Simulation summary

According to PET-OMat-S (machine-learned potential), Sc2Co3Sn2 (R3m) has a shear modulus (Hill average) of 60.02 GPa, a Young's modulus (Hill average) of 153.8 GPa, an elastic constant C11 of 197.2 GPa, an elastic constant C12 of 82.26 GPa, an elastic constant C13 of 78.12 GPa and an elastic constant C33 of 181.5 GPa. At the HSE06+D3 level, hexachlorobenzene (P2<sub>1</sub>/c) shows a volume of 20 Å³ per atom. At the r²SCAN+D3(BJ) level, C<sub>12</sub>H<sub>24</sub>MnN<sub>6</sub>O<sub>2</sub>S<sub>4</sub> (P2<sub>1</sub>/c) (at 2 gigapascals) shows a lattice constant a of 10.66 Å, a lattice constant b of 6.809 Å, a lattice constant c of 13.46 Å, a density of 1.695 g/cm³, a mean distance to the nearest neighbour of 1.169 Å and a shortest distance from S to its first shell of neighbours of 1.609 Å. Experiment gives C12H24MnN6O2S4 (P21/c) a = 11.189, b = 7.351, c = 13.827 Å (single crystal, 198 K, single-crystal X-ray diffraction, on the paper's own axes). At the PET-OMAD-S (machine-learned potential) level, PbZn<sub>4</sub>S<sub>3</sub>Se<sub>2</sub> (C2/m) shows a lowest optical phonon at the zone centre (negative if imaginary) of -44.81 cm⁻¹.